Calculated properties

1. AuNiB (Pmn21, #31): PBE density of states N(E) averaged over approximately EF ± 0.2 eV 0.192 states/eV per atom
2. Ni3CuAl2 (P-6m2, #187): AM05 density of states N(E) averaged over approximately EF ± 0.2 eV 0.466 states/eV per atom
3. Ta3NiSi4 (Pm, #6): WC density of states N(E) averaged over approximately EF ± 0.2 eV 0.437 states/eV per atom
4. K2PtCl6-type Rb2WCl6, (111)-plane biaxial strain: -2%: r2SCAN density of states N(E) averaged over approximately EF ± 0.2 eV 1.135 states/eV per atom
5. AuCuO4 (Amm2, #38), 4 GPa: PBE+D3(BJ) density of states N(E) averaged over approximately EF ± 0.2 eV 0.598 states/eV per atom
6. Sc2ZnSi (P4/mmm, #123): r2SCAN density of states N(E) averaged over approximately EF ± 0.2 eV 0.608 states/eV per atom, average Fermi velocity 3.211 10⁵ m/s
7. NiAs-type PtSb, (0001)-plane biaxial strain: -1%: r2SCAN density of states N(E) averaged over approximately EF ± 0.2 eV 0.450 states/eV per atom, average Fermi velocity 7.330 10⁵ m/s, total energy per atom referenced to zero strain 2.480 meV atom⁻¹, average in-plane stress (tensile positive) -1.957 GPa
8. FeCo2Pd (P4mm, #99), (110)-plane biaxial strain: +1.2%: PBE density of states N(E) averaged over approximately EF ± 0.2 eV 0.859 states/eV per atom, average Fermi velocity 3.400 10⁵ m/s, spin polarization near the Fermi level -61.82 %, largest local magnetic moment (spin contribution) 2.813 Bohr magnetons, total energy per atom referenced to zero strain 2.027 meV atom⁻¹, average in-plane stress (tensile positive) 2.283 GPa
9. Cd7Sn (P4/mmm): LDA (VWN) density of states N(E) averaged over approximately EF ± 0.2 eV 0.381 states/eV per atom
10. CoPtAl2 (P4/mmm): revTPSS density of states N(E) averaged over approximately EF ± 0.2 eV 0.311 states/eV per atom, average Fermi velocity 7.123 10⁵ m/s, spin polarization near the Fermi level 30.72 %, largest local magnetic moment (spin contribution) 0.822 Bohr magnetons
11. InGaNAs (Pmm2, #25): PBEsol+D3(BJ) density of states N(E) averaged over approximately EF ± 0.2 eV 0.245 states/eV per atom, average Fermi velocity 5.216 10⁵ m/s
12. Au (Im-3m): revPBE density of states N(E) averaged over approximately EF ± 0.2 eV 0.289 states/eV per atom, average Fermi velocity 13.89 10⁵ m/s
13. HfZrN2 (P4/mmm): PBE density of states N(E) averaged over approximately EF ± 0.2 eV 0.303 states/eV per atom, average Fermi velocity 10.42 10⁵ m/s
14. CuInTe2 (P4/mmm): LDA density of states N(E) averaged over approximately EF ± 0.2 eV 0.516 states/eV per atom, average Fermi velocity 6.900 10⁵ m/s
15. TiMoCoAl5 (P4/mmm, #123), under uniaxial strain of +1% in the [100] direction: PBE density of states N(E) averaged over approximately EF ± 0.2 eV 0.725 states/eV per atom, total energy per atom referenced to zero strain 0.167 meV atom⁻¹, uniaxial stress (tension positive) 0.686 GPa
16. CoAgTe4 (P2/m, #10), biaxially strained by +1.5% in the (001) plane, cell otherwise fixed: rev-vdW-DF2 density of states N(E) averaged over approximately EF ± 0.2 eV 0.555 states/eV per atom, total energy per atom referenced to zero strain 3.773 meV atom⁻¹, average in-plane stress (tensile positive) 1.570 GPa
17. Au2PdNiSi4 (Pm, #6): PBE density of states N(E) averaged over approximately EF ± 0.2 eV 0.368 states/eV per atom
18. AuCd3 (Pm-3m): vdW-DF-cx density of states N(E) averaged over approximately EF ± 0.2 eV 0.286 states/eV per atom
19. Pb2Ge2S3Se3 (C2/m, #12): PBEsol density of states N(E) averaged over approximately EF ± 0.2 eV 0.384 states/eV per atom
20. WMo (R3, #146): PBEsol density of states N(E) averaged over approximately EF ± 0.2 eV 0.501 states/eV per atom
21. Ba6ZrSnO2 (P4/mmm, #123), +3% strain along the [001] axis, no transverse cell relaxation: LDA density of states N(E) averaged over approximately EF ± 0.2 eV 1.193 states/eV per atom, total energy per atom referenced to zero strain 4.778 meV atom⁻¹, uniaxial stress (tension positive) 1.699 GPa
22. cobalt monosilicide (P63/mmc, #194): PBE density of states N(E) averaged over approximately EF ± 0.2 eV 0.517 states/eV per atom, average Fermi velocity 5.295 10⁵ m/s, total-energy difference E − E_P213 242.0 meV atom⁻¹
23. ThAu2 (P6/mmm): r2SCAN+SOC density of states N(E) averaged over approximately EF ± 0.2 eV 0.531 states/eV per atom, average Fermi velocity 4.922 10⁵ m/s
24. ditungsten nitride (P-31m, #162), biaxially strained by +2% in the (0001) plane, cell otherwise fixed: r2SCAN (remark: doubtful) density of states N(E) averaged over approximately EF ± 0.2 eV 0.480 states/eV per atom
25. CdZnAsF (P-6m2, #187), 6 GPa: PBE density of states N(E) averaged over approximately EF ± 0.2 eV 0.131 states/eV per atom
26. thulium nitride (Fm-3m, #225): LDA density of states N(E) averaged over approximately EF ± 0.2 eV 3.785 states/eV per atom, average Fermi velocity 0.563 10⁵ m/s, spin polarization near the Fermi level -98.18 %, largest local magnetic moment (spin contribution) 1.758 Bohr magnetons
27. PbSiGe2 (P-4m2, #115): WC density of states N(E) averaged over approximately EF ± 0.2 eV 0.117 states/eV per atom
28. RuIrNi2Al5 (Pmm2): PBEsol density of states N(E) averaged over approximately EF ± 0.2 eV 0.732 states/eV per atom, spin polarization near the Fermi level -17.47 %, largest local magnetic moment (spin contribution) 0.730 Bohr magnetons
29. half-Heusler AuMnSn: r2SCAN density of states N(E) averaged over approximately EF ± 0.2 eV 0.276 states/eV per atom, average Fermi velocity 9.496 10⁵ m/s, spin polarization near the Fermi level 23.90 %, largest local magnetic moment (spin contribution) 4.219 Bohr magnetons [experiment: ordered moment 3.8 μB (for Mn)]
30. PtCoNiSi6 (I4mm, #107), 6 GPa: PW91 density of states N(E) averaged over approximately EF ± 0.2 eV 0.132 states/eV per atom
31. TaInAs (C2, #5): PBE density of states N(E) averaged over approximately EF ± 0.2 eV 0.464 states/eV per atom
32. Co2HfSi2 (I4/mmm, #139): PBE density of states N(E) averaged over approximately EF ± 0.2 eV 0.492 states/eV per atom